Simulation summary

Ba₃PtSn in Pnma, No. 62 by HSE06 hybrid DFT → computed energy gap 0.29 eV
CoNiO₆Tc₂ in R3̄, No. 148 by r²SCAN+rVV10 → formation energy per atom -1.48 eV atom⁻¹
CsLi2Cl3 in Pbcn by r²SCAN+rVV10 → computed smallest direct band-gap energy E_g,dir 6.20 eV
AsO₄Sb in P2₁/m, No. 11 by HSE06 hybrid DFT → volume 16.3 Å^3/atom; vs measured: volume 14.65 Å³/atom (diffraction)